Computed values

r2SCAN gives titanium orthosilicate (I-4m2) a volume of 10.1 A^3/atom.
PBEsol gives the Ru-Cu compound Ru3Cu (P-6m2) a bulk modulus of 278 GPa.
PBEsol predicts that Ta (Im-3m) (+1.5% biaxial strain in the (001) plane, other dimensions held) has an average DOS within approximately ±0.2 eV of the Fermi level of 1.351 states/eV per atom, a Fermi velocity averaged over the Fermi surface of 5.896 10⁵ m/s, a polarization-averaged intraband plasma energy of 8.782 eV, an ab-plane unscreened plasma frequency of 8.726 eV, a bare c-axis plasma frequency ω_p,c of 8.893 eV and an orientation-averaged ρλ product of 4.268 10⁻¹⁶ Ω m². Measurements on unstrained Ta (Im-3m) find a plasma energy of 6.2 eV and a plasma energy of 7.2 eV (295 K, Drude fit).
GW (G0W0 from PBE) gives BeZnSeTe (P3m1) a computed bandgap energy of 2.46 eV.
PBEsol gives CdBi2O6 (P-31m) a frequency of the lowest Γ-point optical mode (negative values denote imaginary frequencies) of 57.10 1/cm.
PET-OMAD-S (machine-learned potential) gives FeSi-type RuSi (P213) (remark: without LO-TO splitting) an ω_max(Γ) of 436 1/cm.
PBE+D3(BJ)+SOC gives cubic caesium cadmium bromide a conduction-band effective mass of 0.15 m₀.
PBEsol gives rock-salt LaSb (Fm-3m) (-2% biaxial strain in the (001) plane) a mass density of 6.684 g/cm³, a mean nearest-neighbour distance of 3.162 Å, a minimum first-shell distance around La of 3.162 Å, a longest center-to-vertex distance in the La coordination polyhedron of 3.239 Å and an ε_zz (z normal to the (001) plane) of 0.390 %.
r2SCAN predicts that LiC (Immm) (at 2 GPa) has a longest center-to-vertex distance in the C coordination polyhedron of 1.250 Å and a relative change in volume ΔV/V_0 of -4.304 %.
r2SCAN gives the sodium zinc germanide NaZnGe (P4/nmm) a frequency of the lowest Γ-point optical mode (negative values denote imaginary frequencies) of 90.07 1/cm.
GFN1-xTB (tight binding) predicts that silver mercury iodide (P-42m) has a volume of 38.4 A^3/atom. Measurements on Ag2HgI4 (P-42m) find a volume of 36.41 Å³/atom (diffraction).
PBEsol predicts that Al2PSb (P-4m2) has an E_form of -0.27 eV per atom.